Calculated properties

Calculations on YScAl2O6 [P-3m1] (-1.2% biaxial strain in the (10-10) plane) with DFT-r2SCAN yield a theoretical minimum direct band gap of 5.052 eV.
Calculations on ordered GaP0.5As0.5 [Cm] (+0.8% uniaxial strain along [001]) with HSE06@PBE yield a theoretical minimum direct band gap of 1.705 eV. In the lab, GaP0.5As0.5 (alloy, F-43m) shows a smallest direct gap of 2.04 eV (polycrystal, 1e+17 carriers per cm³, 300 K, electroreflectance).
With DFT-PBEsol, we obtain for wurtzite ZnTe [P63mc] a theoretical minimum direct band gap of 1.007 eV. Experimentally, ZnTe (P63mc) has a band gap of 2.3 eV (nanostructure, micro-photoluminescence of single nanowires at room temperature).
Calculations on rhombohedral BaTiO3 (+1% biaxial strain in the (0001) plane) with GW (G₀W₀@LDA) yield a theoretical minimum direct band gap of 4.894 eV. As measured, unstrained BaTiO3 (tetragonal, P4mm) has a smallest direct gap of 3.13 eV (single crystal, 298 K, from k^2 extrapolation, optical absorption edge).
With HSE06@PBE, we obtain for SrAl2Se4 [Cccm] a theoretical minimum direct band gap of 4.010 eV.
With DFT-PBE, we obtain for BiGaS3 [P21/m] a theoretical minimum direct band gap of 1.603 eV.
With GW (G₀W₀@PBE), we obtain for Al2O3 [R3m] a theoretical minimum direct band gap of 6.698 eV. As measured, Al2O3 (α, R-3c) has a band gap of 8.7 eV (single crystal).
With DFT-PBE, we obtain for WMo3S5Se3 [Cm] (+2.4% biaxial strain in the (100) plane) a theoretical minimum direct band gap of 1.225 eV.
Calculations on cubic Cs2AgSbCl6 with PBE+D3(BJ) yield a theoretical minimum direct band gap of 2.325 eV.
With DFT-PBE, we obtain for K5NaSe3 [P-62m] (at 1.5 GPa) a theoretical minimum direct band gap of 1.181 eV.
With GFN1-xTB (tight binding), we obtain for a sheet of Mo4Se7S (+2% biaxial strain in its plane) a theoretical minimum direct band gap of 1.119 eV.
With LAK, we obtain for enargite-type Cu3PS4 a theoretical minimum direct band gap of 1.625 eV.
With LDA (VWN), we obtain for GeIn3SbSe7 [P3m1] (on the lattice of GeBi3SbSe7) (remark: doubtful: the gap is so narrow that the bands may be crossed or inverted) a theoretical minimum direct band gap of 0.460 eV.
Calculations on InGa2Al3N6 [Cm] (at 8 GPa) with HSE06@PBE yield a theoretical minimum direct band gap of 3.400 eV.
With HSE06@PBE, we obtain for Ba2InSbSe5 [Cmc21] a theoretical minimum direct band gap of 1.951 eV.
With DFT-PBEsol, we obtain for a sheet of SrPbPBr (on the lattice of SrPbPI) a theoretical minimum direct band gap of 1.238 eV.
Calculations on 4H-SiC (-1.5% biaxial strain in the (0001) plane) with GFN1-xTB (tight binding) yield a theoretical minimum direct band gap of 3.078 eV. Experimentally, unstrained SiC (cubic, F-43m) has a smallest direct gap of 6.0 eV (300 K).
With r²SCAN0, we obtain for CuAu-type Ga0.5In0.5As (+1% biaxial strain in the (001) plane, other dimensions held) a theoretical minimum direct band gap of 1.459 eV. Measurements on Ga0.5In0.5As (alloy, F-43m) find a band gap of 0.72 eV (polycrystal, 300 K, direct, n = 5e16 to 2.5e18 cm-3, photoconductivity).
Calculations on Mg2GeSiN4 [Pc] (+0.75% uniaxial strain along [100]) with DFT (LDA) yield a theoretical minimum direct band gap of 3.864 eV.
With HSE06@PBE, we obtain for InAl2As3 [I-4m2] a theoretical minimum direct band gap of 1.941 eV.
With DFT-PBE, we obtain for ScInAl2N4 [Pm] (+1.2% uniaxial strain along [010]) a theoretical minimum direct band gap of 2.163 eV.
With SCAN, we obtain for PtPdF8 [C2] a theoretical minimum direct band gap of 0.985 eV.
With PBEsol+D3(BJ), we obtain for gray selenium (Se) a theoretical minimum direct band gap of 0.394 eV. In the lab, it shows a smallest direct gap of 1.95 eV (at an unstated temperature).
Calculations on Ba3CdTa2O9 [P-3m1] with HSE06@PBE yield a theoretical minimum direct band gap of 5.412 eV.